DFT results

LaYTa2O8 [C2] (-0.8% biaxial strain in the (100) plane) was studied in GGA-PBEsol, where its length of lattice vector a equals 7.042 Å, its unit-cell edge length b equals 11.03 Å, its c lattice constant equals 5.047 Å, its density ρ equals 7.831 g/cc, its mean nearest-neighbour (NN) spacing equals 1.977 Å and its smallest first-neighbour distance of tantalum equals 1.866 Å.

the tantalum molybdenum boride TaMo2B6 [P6/mmm] was studied in GGA-PBEsol, where its length of lattice vector a equals 3.057 Å, its c lattice constant equals 9.752 Å, its density ρ equals 9.207 g/cc, its mean nearest-neighbour (NN) spacing equals 1.975 Å, its smallest first-neighbour distance of boron equals 1.765 Å and its distance from boron to the furthest atom in its first coordination sphere equals 1.765 Å.

Within PBE+U, the lithium vanadium oxide Li2V4O9 [C2/c] is found to have a length of lattice vector a of 8.906 Å, a unit-cell edge length b of 4.965 Å, a c lattice constant of 13.88 Å and a conventional-cell β of 90.80 degrees.

Within r²SCAN+D3(BJ), CuF2 (cupric fluoride) [Pbca] (uniaxial strain ∥ [100]: -1%) is found to have a length of lattice vector a of 4.618 Å, a unit-cell edge length b of 5.065 Å, a c lattice constant of 5.523 Å, a density ρ of 5.221 g/cc, a mean nearest-neighbour (NN) spacing of 1.899 Å and a smallest first-neighbour distance of fluorine of 1.899 Å. In experiments on unstrained CuF2 (P21/c), the density is 4.85 g/cm³.

Within GGA-PBEsol, antiperovskite Sc3InN [Pm-3m] is found to have a length of lattice vector a of 4.416 Å, a density ρ of 5.083 g/cc, a mean nearest-neighbour (NN) spacing of 2.391 Å, a smallest first-neighbour distance of indium of 3.123 Å and a distance from indium to the furthest atom in its first coordination sphere of 3.123 Å. In the lab, it shows a = 4.45 Å (powder).

Within r²SCAN, AgCuSn [I4mm] (at 16 GPa) is found to have a length of lattice vector a of 3.367 Å, a c lattice constant of 8.277 Å, a density ρ of 10.27 g/cc and a mean nearest-neighbour (NN) spacing of 2.680 Å.

LiO8 [C2/m] (+2% biaxial strain in the (001) plane) was studied in PBE+D3(BJ), where its length of lattice vector a equals 8.150 Å, its unit-cell edge length b equals 6.101 Å, its c lattice constant equals 4.203 Å, its density ρ equals 2.319 g/cc, its mean nearest-neighbour (NN) spacing equals 1.348 Å and its distance from oxygen to the furthest atom in its first coordination sphere equals 1.260 Å.

Within GGA-PBE, Ga4AlAs3Sb2 [Cm] is found to have a length of lattice vector a of 13.91 Å, a unit-cell edge length b of 4.199 Å, a c lattice constant of 10.27 Å, a density ρ of 4.927 g/cc, a mean nearest-neighbour (NN) spacing of 2.526 Å and a conventional-cell β of 119.6 degrees.

Within GGA-PBE, Fe3Pt2Ni5 [C2/m] (+3% biaxial strain in the (001) plane) is found to have a length of lattice vector a of 8.787 Å, a unit-cell edge length b of 2.712 Å, a c lattice constant of 10.68 Å, a density ρ of 11.25 g/cc, a mean nearest-neighbour (NN) spacing of 2.518 Å and a smallest first-neighbour distance of iron of 2.435 Å.

α-sodium trioxovanadate(V) (+2% biaxial strain parallel to (001)) was studied in GGA-PBE, where its length of lattice vector a equals 11.04 Å, its unit-cell edge length b equals 9.984 Å, its c lattice constant equals 5.947 Å, its density ρ equals 2.646 g/cc, its mean nearest-neighbour (NN) spacing equals 1.837 Å and its smallest first-neighbour distance of sodium equals 2.400 Å. As measured, NaVO3 (C2/c) has a = 10.543, b = 9.458, c = 5.876 Å (powder XRD, on the paper's own axes). As measured, unstrained NaVO3 (α, monoclinic, C2/c) has a density of 2.91 g/cm³ (single crystal, calculated from measured cell, X-ray density).

cubic nickel chromite was studied in GGA-PBE, where its length of lattice vector a equals 8.340 Å, its density ρ equals 5.192 g/cc and its mean nearest-neighbour (NN) spacing equals 1.983 Å. Experimentally, it has a = 8.32 Å (H1_1 (spinel type), diffraction) and a density of 5.27 g/cm³ (spinel).

the cobalt cadmium boride CoCdB2 [Amm2] was studied in GGA-PBEsol, where its length of lattice vector a equals 2.942 Å, its unit-cell edge length b equals 2.729 Å, its c lattice constant equals 10.66 Å, its density ρ equals 7.488 g/cc, its mean nearest-neighbour (NN) spacing equals 2.014 Å and its smallest first-neighbour distance of cadmium equals 2.660 Å.

Within GGA-PBE, SnGe3O8 [Pmmm] (+3% biaxial strain in the (001) plane) is found to have a length of lattice vector a of 3.085 Å, a unit-cell edge length b of 6.653 Å, a c lattice constant of 6.463 Å, a density ρ of 5.817 g/cc, a mean nearest-neighbour (NN) spacing of 1.972 Å and a smallest first-neighbour distance of germanium of 1.938 Å.

Within GGA-PBEsol, Y8O8STe3 [P4/mmm] is found to have a length of lattice vector a of 3.852 Å, a c lattice constant of 24.34 Å, a density ρ of 5.767 g/cc, a mean nearest-neighbour (NN) spacing of 2.441 Å, a smallest first-neighbour distance of sulfur of 3.269 Å and a distance from sulfur to the furthest atom in its first coordination sphere of 3.989 Å.

SnGeBi2Sb2Te8 [P2] was studied in GGA-PBE, where its length of lattice vector a equals 7.509 Å, its unit-cell edge length b equals 9.187 Å, its c lattice constant equals 7.528 Å, its density ρ equals 6.353 g/cc, its mean nearest-neighbour (NN) spacing equals 2.938 Å and its conventional-cell β equals 109.4 degrees.

cesium-I (-1.5% biaxial strain parallel to (111)) was studied in GGA-PBEsol, where its length of lattice vector a equals 5.976 Å, its density ρ equals 2.069 g/cc, its mean nearest-neighbour (NN) spacing equals 5.141 Å, its smallest first-neighbour distance of cesium equals 5.141 Å, its distance from cesium to the furthest atom in its first coordination sphere equals 5.279 Å and its (111) out-of-plane strain equals 1.493 %. As measured, unstrained Cs (bcc, Im-3m) has a = 6.06 Å and a density of 1.873 g/cm³ (293 K).